When tetragonal Pd₂Pt₂NiCu₃ in P4/mmm, tetragonal (superlattice with a 2 + 2 repeat) is calculated with DFT (PBEsol), the elastic stiffness c44 is 111.9 GPa, the Poisson's ratio (Hill) is 0.351, the polycrystalline longitudinal elastic wave velocity v_l is 4.735 km s⁻¹, the v_t (polycrystal) is 2.269 km s⁻¹ and the Θ_D (elastic) is 322.8 K. We ran r2SCAN meta-GGA on tetragonal Ir₂Co₂SiGe in P4mm, tetragonal (superlattice with a 1 + 1 repeat) and found that its spin polarization P close to the Fermi level is -55.93 % and its max. atomic spin moment m_s is 1.414 μB. When MoSi2-type Au₂Al is calculated with r2SCAN meta-GGA, the volume per atom is 16.4 Å³/atom. When hexagonal MoAs₂ in P6₃/mmc, hexagonal is calculated with DFT-LDA, the volume per atom is 18.3 Å³/atom. Experiment gives MoAs2 (C2) a volume of 16.77 Å³/atom (diffraction). We ran HSE06 hybrid DFT on Sn3Pb3S2Te4 in Pm and found that its computed bandgap is 0.32 eV. We ran v2-sregTM on tetragonal FeRuPt in I4mm, tetragonal (remark: not the ground state) and found that its net spin moment is 0.62 Bohr magnetons per atom. When tetragonal Fe₃AlSiGe in P4/mmm, tetragonal (superlattice with a 1 + 1 repeat) is calculated with TASK, the computed bandgap is 0.00 eV. We ran v2-sregTM on trigonal CVMo in P3m1, trigonal (superlattice with a 3 + 3 repeat) and found that its electronic density of states near the Fermi level (within about 0.4 eV) is 0.541 states/eV per atom. We ran r2SCAN meta-GGA on tetragonal ScHfRuCo in P4mm, tetragonal and found that its a is 3.186 angstrom, its c is 6.368 angstrom, its crystallographic density D_x is 9.849 g/cm³, its mean nearest-neighbour (NN) spacing is 2.741 angstrom and its average distance from Hf to its 14 nearest neighbors is 2.926 angstrom. When trigonal MoWO₆ in P3, trigonal (superlattice with a 2 + 2 repeat) is calculated with r2SCAN meta-GGA, the volume per atom is 12.1 Å³/atom. When trigonal Ru₃Co₂Cu in P3m1, trigonal is calculated with MACE-MPA-0 (machine-learned potential), the formation energy is 0.15 eV atom⁻¹. We ran DFT (PBEsol) on orthorhombic YPtSiGe in Amm2, orthorhombic (superlattice with a 1 + 1 repeat) and found that its electronic density of states near the Fermi level (within about 0.4 eV) is 0.328 states/eV per atom. When tetragonal Cr₄BC in P4/mbm, tetragonal (superlattice with a 2 + 2 repeat) is calculated with r2SCAN+rVV10, the formation energy is -0.05 eV atom⁻¹. We ran SevenNet-l3i5 (machine-learned potential) on K2RuI6 in Fm-3m and found that its formation energy is -0.82 eV atom⁻¹. We ran PET-MAD-S 1.6 (machine-learned potential) on orthorhombic La₂Y₂GePTe₂ in Cmmm, orthorhombic (superlattice with a 1 + 1 repeat) and found that its compression modulus is 59 GPa. When orthorhombic Cs₂BaSrSb₂ in Pmma, orthorhombic (superlattice with a 2 + 2 repeat) is calculated with r2SCAN meta-GGA, the computed bandgap is 1.55 eV. We ran r2SCAN meta-GGA on tetragonal Fe₆SiGe in P4̄m2, tetragonal (superlattice with a 2 + 2 repeat) and found that its formation energy is -0.14 eV atom⁻¹. When a sheet of Ni3GeTe2 (two layers, parallel, Te over Te) is calculated with DFT-LDA, the computed bandgap is 0.00 eV. When tetragonal Ag₂AlGaS₄ in I4̄, tetragonal (superlattice with a 1 + 1 repeat) is calculated with r2SCAN meta-GGA, the formation energy is -0.78 eV atom⁻¹. When monoclinic TaNbGaC in Pc, monoclinic (superlattice with a 2 + 2 repeat) is calculated with PET-MAD-S 1.6 (machine-learned potential), the volume per atom is 14.3 Å³/atom. We ran DFT (PBEsol) on monoclinic CaBi₂O₄ in C2/m, monoclinic and found that its a is 11.22 angstrom, its cell length b is 3.503 angstrom, its c is 6.573 angstrom, its crystallographic density D_x is 7.235 g/cm³, its mean nearest-neighbour (NN) spacing is 2.207 angstrom and its conventional unit cell angle β is 111.9 °. When orthorhombic Cu₂AgIn in Pmmn, orthorhombic is calculated with PET-OMAD-S (machine-learned potential), the shear modulus (VRH average) is 36.30 GPa, the Young's modulus (Voigt–Reuss–Hill average) is 98.20 GPa, the frequency of the highest optical mode at Γ in the computed cell is 202.3 cm⁻¹, the Poisson's ratio (Hill) is 0.353, the polycrystalline longitudinal elastic wave velocity v_l is 4.055 km s⁻¹ and the v_t (polycrystal) is 1.934 km s⁻¹. When GdInO3 in P3m1 (1 + 1 superlattice) is calculated with r2SCAN meta-GGA, the formation energy is -2.69 eV atom⁻¹. When LaGaTe2 in Pmn21 is calculated with DFT (PBEsol), the median optical excitation energy is 2.904 eV and the hole effective mass (harmonic mean over directions) is 0.353 m0.